DFT-HSE06 predicts that Cl2CuO2Sr2 (space group I4/mmm) (lattice parameters and atomic positions from r2SCAN+D3) (remark: on the structure from r²SCAN+D3, of the electrons alone, at long wavelengths) has a refractive index (RI) of 1.94 and a birefringence δ of 0.135.
vdW-DF-cx predicts that OSTh (space group P4/nmm) has a mean atomic volume of 17 Å^3/atom. Experimentally, it has a volume of 17.62 Å³/atom (100 K, diffraction).